Computed values

Crystal	Space group	Case	Theory	Volume [Å³ per atom]	lab value
Ga3Al2As5	I-4m2	-1% biaxial strain in the (001) plane	DFT (r2SCAN)	22.5	-
monoclinic ruthenium indium oxide (RuInO₄)	P2₁/c, no. 14	biaxial ε_∥ = +3%, (001) plane	DFT (r2SCAN)	12.2	-
rhombohedral PbCd₄S₃Se₂	R3m, no. 160	-	DFT-PBEsol	27.7	-
trigonal intermetallic Fe₉Al₂In	P3̄m1, no. 164	-	DFT-PBEsol	12.2	-
triclinic C₇H₁₁NO₅	P1̄, no. 2	+1% uniaxial deformation along [010]	r2SCAN+D3(BJ)	8.6	unstrained C7H11NO5 (P-1): volume 9.05 Å³/atom (295 K, diffraction)
PdSn	Pnma	-0.75% uniaxial strain along [100]	PET-MAD-S 1.6 (machine-learned potential)	19.6	unstrained PdSn (Pnma): volume 18.74 Å³/atom (diffraction)
tetragonal intermetallic SrNiCoSn₂	P4/nmm, no. 129	biaxial ε_∥ = +0.5%, (001) plane	CHGNet 0.3.0 (machine-learned potential)	20.9	-
Sr3Y4O9	R3	-	MACE-MPA-0 (machine-learned potential)	16.6	-
trigonal tungsten molybdenum chromium nitride (W₂Mo₂CrN₅)	P3m1, no. 156	P = 5 GPa	MACE-MPA-0 (machine-learned potential)	9.6	-
ScNi4As2	P42/mnm	-	optPBE-vdW	13.8	-
monoclinic strontium oxide (SrO₄)	P2/m, no. 10	-	r2SCAN+D3(BJ)	14.6	-
B2 TiRu	-	-1% uniaxial deformation along [111]	SevenNet-l3i5 (machine-learned potential)	14.6	unstrained TiRu (Pm-3m): volume 14.47 Å³/atom (diffraction)